Simulation summary

## CuAu-I AlAs<sub>2</sub>In, Pb substituting for Al, doped at 1 in 8, biaxially strained by +3% in the (001) plane
DFT (PBE) results
a-axis length: 4.328 angstrom
unit cell dimension c: 5.873 angstrom
average distance from the dopant site to its 4 nearest neighbors: 2.830 angstrom
relative variation of the volume per atom: 1.861 %

## C<sub>4</sub>MoSi<sub>3</sub>(11-20) slab in P3m1, 4.6 Å slab
revPBE results
electron affinity (EA): 4.7 eV

## PtSiSr(001) slab in P2<sub>1</sub>3, 13.1 Å slab
PET-MAD-S 1.6 (machine-learned potential) results
surface formation energy: 1.2 J/m^2

## HfS<sub>2</sub>Se<sub>2</sub>Sn in Pm, isolated sheet, 1-layer slab
r²SCAN+rVV10 results
remark: doubtful: it includes the strain energy of another functional's geometry
formation enthalpy: -1.0 eV per atom

## LaAu2Si2 in I4/mmm, Li substituting for Au, 1 in 10
DFT (PBE) results
near-Fermi-level density of states (DOS, window half-width ≈ 0.4 eV): 0.284 states/eV per atom

## Br<sub>2</sub>I<sub>4</sub>Na<sub>2</sub>Re, isolated sheet
DFT (PBEsol) results
electron affinity (EA): 5.1 eV

## LiInTe2 in P3m1
DFT (PBEsol) results
a-axis length: 4.505 angstrom
unit cell dimension c: 7.276 angstrom
D<sub>calc</sub>: 4.895 g/cm3
nearest-neighbor distance averaged over all atoms: 2.710 angstrom
minimum distance between any two atoms: 2.640 angstrom
measured: LiInTe2 (tetragonal, I-42d): density 4.87 g/cm³

## rutile O<sub>2</sub>V(001) slab in P4<sub>2</sub>/mnm, 7.0 Å slab
WC results
electron work function: 4.5 eV
measured: O2V (P21/c): work function 4.81 eV

## 2H-MoTe2 in P63/mmc, sheet, 1 layer
HSE06@PBE results
calculated min. direct gap: 1.639 eV
measured: bulk MoTe2 (P63/mmc): smallest direct gap 1.06 eV (spectroscopic ellipsometry)

## AgAu(010) slab in Pmmn, 10.1 Å slab
DFT (PBE) results
remark: doubtful: it includes the strain energy of another functional's geometry
surface formation energy: 0.8 J/m^2

## Ba<sub>6</sub>GeI<sub>4</sub>Si(010) slab in Fdd2, 10.7 Å slab
DFT (PBE) results
surface formation energy: 0.2 J/m^2

## As<sub>2</sub>Fe<sub>2</sub>Rb(101) slab in I4/mmm, 10.7 Å slab
DFT (LDA) results
remark: doubtful
net magnetic moment μ: 0.4 Bohr magnetons per atom

## Al<sub>2</sub>As<sub>4</sub>In<sub>3</sub>Sb in Cm, neutral In vacancy (site 2 of 3), 30-atom cell, μ<sub>i</sub> = μ<sub>i</sub>(pure element)
DFT (r2SCAN) results
remark: doubtful: it includes the strain energy of another functional's geometry
defect formation enthalpy ΔH<sub>f</sub>: 3.1 eV

## BF<sub>4</sub>In in Pnma, neutral F vacancy (site 2 of 3), 24-atom simulation cell
DFT (r2SCAN) results
average nearest-neighbor outward relaxation at the defect site: -0.386 angstrom
maximum displacement of a host atom from its unrelaxed position: 0.776 angstrom

## Al<sub>4</sub>AsIn<sub>4</sub>P<sub>4</sub>Sb<sub>3</sub> in R3m, Mg substituting for In (next to 3 P and 1 Sb), substitution level 1/8
DFT (PBE) results
a-axis length: 8.499 angstrom
unit cell dimension c: 20.91 angstrom
average distance from the dopant site to its 4 nearest neighbors: 2.605 angstrom
relative variation of the volume per atom: -0.417 %

## InTe-II
DFT (PBEsol) results
a-axis length: 6.160 angstrom
measured: a = 6.16 Å (diffraction)

## BiNa<sub>2</sub>O<sub>6</sub>V in R3
DFT (PBEsol) results
formation enthalpy: -1.7 eV per atom

## EuLu3Hg2Cd2 in P-4m2
DFT (PBE) results
D<sub>calc</sub>: 10.50 g/cm3
nearest-neighbor distance averaged over all atoms: 3.191 angstrom
a-axis length: 5.241 angstrom
unit cell dimension c: 7.503 angstrom
average distance between Eu and its 8 nearest neighbours: 3.279 angstrom
average distance between Lu and its 8 nearest neighbours: 3.205 angstrom

## BaZn2P2 in I4/mmm, (100) surface, 5.9 Å film
DFT (r2SCAN) results
calculated min. direct gap: 0.310 eV

## N<sub>4</sub>Ti<sub>7</sub>Zr in Amm2
DFT (PBEsol) results
near-Fermi-level density of states (DOS, window half-width ≈ 0.4 eV): 0.528 states/eV per atom

## MgS<sub>6</sub>Zn<sub>5</sub> in Cm, neutral S vacancy (site 4 of 6), 36-atom cell, μ<sub>i</sub> = μ<sub>i</sub>(pure element)
PET-OMat-S+D3(BJ) (machine-learned potential) results
defect formation enthalpy ΔH<sub>f</sub>: 3.9 eV

## PdSn<sub>4</sub>(110) slab in Ccce, 8.6 Å slab
DFT (PBEsol) results
electron work function: 4.3 eV

## SSeTi in P-3m1, isolated sheet, 4 monolayers
PBE+D3(BJ) results
electron work function: 5.9 eV

## KO<sub>2</sub>Sc(11-20) slab in R-3m, 6.4 Å slab
DFT (PBEsol) results
ionization potential (IP): 4.0 eV

## AlIn<sub>2</sub>Sb<sub>3</sub> in I-4m2
MACE-MPA-0 (machine-learned potential) results
volume: 34 Å3/atom

## ε-InSe, isolated sheet, 1-layer slab
PBE0@PBE results
calculated min. direct gap: 3.055 eV
measured: InSe (P-6m2): optical gap 1.9 eV (film, 2 layers, 300 K, photoluminescence)

## GaSe, neutral Ga vacancy in a sheet, 36-atom simulation cell
hybrid DFT (HSE06) results
calculated largest eigenvalue gap in the neighborhood of the Fermi level: 1.528 eV
calculated E<sub>LUMO</sub> − E<sub>HOMO</sub>: 0.000 eV
total spin moment per cell: 1 Bohr magnetons
maximum local spin moment: 0.054 Bohr magnetons

## defect chalcopyrite CdGa<sub>2</sub>Se<sub>4</sub> in I-4, Bi substituting for Cd, substitution level 1/5
vdW-DF2 results
total spin moment per cell: 0.926 Bohr magnetons
maximum local spin moment: 0.394 Bohr magnetons

## YIn2Cu3O6 in C2/m
DFT (PBEsol) results
volume: 14 Å3/atom

## B2 MnPd in Pm-3m, Zn substituting for Mn, substitution level 1/16
DFT (r2SCAN) results
remark: doubtful: it includes the strain energy of another functional's geometry
substitution energy: -0.2 eV

## Ge<sub>3</sub>Si(10-10) slab in P6<sub>3</sub>mc, d<sub>slab</sub> = 13.7 Å, hydrogen termination
hybrid DFT (HSE06) results
calculated min. direct gap: 1.345 eV

## NiO<sub>4</sub>W in P2/c, Cr substituting for Ni, substitution level 1/4
DFT (PBE) results
total spin moment per cell: 7.999 Bohr magnetons
maximum local spin moment: 2.729 Bohr magnetons